First-principles data

wurtzite AlP [P63mc], at 8 GPa; DFT-PBEsol; static dielectric constant 10.3 [observed: AlP (F-43m) at ambient pressure: static permittivity = 9.8 (compilation)]
Li2SrSnS4 [I-42m], at 2 GPa; DFT-r2SCAN; static dielectric constant 9.4
rock-salt CaS [Fm-3m]; DFT-PBE; static dielectric constant 12.1 [observed: static permittivity = 9.3]
rutile GeO₂, +2.25% isotropic strain within the (001) plane; DFT-PBE (remark: doubtful); static dielectric constant 19.0 [observed: unstrained GeO2 (P42/mnm): static permittivity = 14.5 (single crystal, in the basal plane, infrared reflectance)]